Calculated properties

The neutral thallium vacancy (VTl) (site 2 of 2) in I₄STl₆ (P4/mnc, no. 128) (calculated in a cell of 44 atoms) was studied in BEEF-vdW, where its computed largest gap near E_F equals 1.819 eV and its computed E_LUMO − E_HOMO equals 0.000 eV. Experimentally, undoped I4STl6 (P4/mnc) has a band gap of 2.1 eV. Oxygen substituting for fluorine (OF) in rutile F₂Mg (with 6.25% oxygen) was studied in HISS, where its computed largest gap near E_F equals 6.003 eV, its computed E_LUMO − E_HOMO equals 6.003 eV, its total spin moment per cell equals 1 μB and its max. atomic spin moment m_s equals 0.811 μB. In the lab, undoped F2Mg (P42/mnm) shows an optical gap of 11.8 eV (single crystal). A neutral selenium antisite on the sulfur site (SeS) (next to 4 Mg) in Cd₃Mg₃S₂Se₄ (P3m1, no. 156) (calculated in a cell of 36 atoms) was studied in hybrid DFT (HSE06), where its computed largest gap near E_F equals 2.090 eV and its computed E_LUMO − E_HOMO equals 2.090 eV. Nickel substituting for zinc (NiZn) in TeZn (F-43m, no. 216) (1 out of 27) was studied in r2SCAN+rVV10 (remark: doubtful: the run may have ended in a false, metastable or unconverged electronic or spin state), where its computed largest gap near E_F equals 1.250 eV and its computed E_LUMO − E_HOMO equals 0.000 eV. In the lab, undoped TeZn (F-43m) shows a band gap of 2.26 eV. A neutral Bi vacancy (site 1 of 2) in Bi2InFeO6 (R3) (30-atom cell) was studied in hybrid DFT (HSE06), where its computed largest gap near E_F equals 0.799 eV, its computed E_LUMO − E_HOMO equals 0.000 eV, its total spin moment per cell equals 12 μB and its max. atomic spin moment m_s equals 4.193 μB. A neutral tin self-interstitial (Snᵢ) in MgO₆Sn₃Zn₂ (Pmm2, no. 25) (calculated in a cell of 24 atoms) was studied in r2SCAN0, where its computed largest gap near E_F equals 1.345 eV and its computed E_LUMO − E_HOMO equals 1.345 eV. Within hybrid DFT (HSE06), aluminum substituting for tin (AlSn) (site 1 of 2) in Pb₃S₂Se₄Sn₃ (P-3m1, no. 164) (1 out of 12) is found to have a computed largest gap near E_F of 0.291 eV and a computed E_LUMO − E_HOMO of 0.000 eV. Within PBEsol+U, titanium substituting for tungsten (TiW) (site 2 of 2) in γ-O₃W (1 out of 8) is found to have a computed largest gap near E_F of 1.468 eV and a computed E_LUMO − E_HOMO of 0.000 eV. Experimentally, undoped O3W (P21/c) has a band gap of 2.7 eV (indirect). Silver substituting for aluminum (AgAl) (site 1 of 3) in Al₄CO₄ (Cmc2₁, no. 36) (1 out of 24) was studied in SCAN+rVV10, where its computed largest gap near E_F equals 3.141 eV and its computed E_LUMO − E_HOMO equals 0.586 eV. Within hybrid DFT (HSE06), nitrogen substituting for oxygen (NO) (site 2 of 3) in Bi₃GaO₆ (P2₁/c, no. 14) (1 out of 24) (remark: doubtful) is found to have a computed largest gap near E_F of 1.473 eV. Within SCAN0, a neutral Cd-on-Zn antisite in Cd3ZnTe4 (Pm) (32-atom cell) is found to have a computed largest gap near E_F of 2.495 eV and a computed E_LUMO − E_HOMO of 2.495 eV. Bismuth substituting for strontium (BiSr) in AlBaFO₄Sr₂ (I4/mcm, no. 140) (1 out of 8) was studied in mBJ, where its computed largest gap near E_F equals 2.485 eV and its computed E_LUMO − E_HOMO equals 1.893 eV. Within HSE03, a neutral Y vacancy in La2YLu3O9 (P3m1) (60-atom cell) is found to have a computed largest gap near E_F of 4.258 eV, a computed E_LUMO − E_HOMO of 0.000 eV, a total spin moment per cell of 3 μB and a max. atomic spin moment m_s of 0.581 μB. Within r2SCAN+D3(BJ), a neutral Hg vacancy (site 1 of 2) in Hg2Zn5S6Te (R3m) (42-atom cell) is found to have a computed largest gap near E_F of 0.877 eV and a computed E_LUMO − E_HOMO of 0.000 eV. Al7P2AsSb4 (R3m) was studied in hybrid DFT (HSE06), where its computed largest gap near E_F equals 1.062 eV and its computed E_LUMO − E_HOMO equals 1.062 eV. Ge substituting for Cu in Cu2O (Pn-3m) (6.25% Ge) was studied in hybrid DFT (HSE06) (remark: doubtful), where its computed largest gap near E_F equals 0.803 eV, its total spin moment per cell equals 0.500 μB and its max. atomic spin moment m_s equals 0.122 μB. As measured, undoped Cu2O (cuprite, Pn-3m) has a band gap of 2.0 eV.